DFT results

At the r²SCAN level, Ca₂ZrPd₉ (P4/mmm) shows an average DOS within approximately ±0.4 eV of the Fermi level of 0.586 states/eV per atom.
Experimentally, undoped YTaO4 (C2/c) has an optical gap of 5.0 eV (single crystal, absorption edge from Tauc plots of polarized transmittance). According to HSEsol, C_O (3-fold site) in M-type yttrium orthotantalate (doped with 12.5% carbon) has a calculated largest spacing between adjacent energy levels near the Fermi level of 2.024 eV, a calculated E_LUMO − E_HOMO of 2.024 eV, a net μ_spin per cell of 2 μ_B and a highest spin magnetic moment among all atomic sites of 1.044 μ_B.
According to HSE, Pd_Cu in TaRuNiCu (Pmmm) (1/8 substitution) has an average DOS within approximately ±0.4 eV of the Fermi level of 0.175 states/eV per atom.
At the GGA-PBEsol level, Mn_Ta in TiTaNbRu₃ (P4mm) (1/4 substitution) shows an average DOS within approximately ±0.4 eV of the Fermi level of 0.723 states/eV per atom, a spin polarization ratio near the Fermi energy of 1.63 %, a net μ_spin per cell of 4.903 μ_B and a highest spin magnetic moment among all atomic sites of 3.696 μ_B.
At the HSE12 level, a freestanding sheet of Ga₆Te₄SeS (Cm) (thickness 1 layer) (remark: doubtful) shows an electron affinity of 3.29 eV.
At the r2SCAN+rVV10 level, Fe_Ni in Mg₃NiO₄ (Pm3̄m) (1/8 substitution) (remark: doubtful: the run may have ended in a false, metastable or unconverged electronic or spin state) shows a net μ_spin per cell of 2.081 μ_B.
At the GGA-PBEsol level, Sr₃MnNi₂O₉ (P3̄m1) (remark: doubtful) shows a cell volume per atom of 10.7 Å³ per atom.
At the r2SCAN+rVV10 level, Na₃Sn₂F₆Cl (R3̄c) (remark: doubtful: it includes the strain energy of another functional's geometry) shows a ΔE_f of -2.61 eV atom⁻¹.
At the HSE12 level, the (101̄0) surface plane of V₂W (P6₃/mmc) (thickness t = 8.5 Å) shows a calculated energy gap of 0.00 eV.
According to GAM, Fe₅Co₆Si (Immm) has an average DOS within approximately ±0.4 eV of the Fermi level of 0.572 states/eV per atom, a spin polarization ratio near the Fermi energy of -48.82 % and a highest spin magnetic moment among all atomic sites of 3.009 μ_B.
At the GGA-PBEsol level, Hf_W in VWGeSi₃ (Amm2) (1/6 substitution) shows an energy of substitution of 0.23 eV.
According to BEEF-vdW, the (111) surface of Cs2WBr6 (Fm-3m) (6.1 Å film) (remark: doubtful: it includes the strain energy of another functional's geometry) has a surface formation energy of 0.13 J/m^2.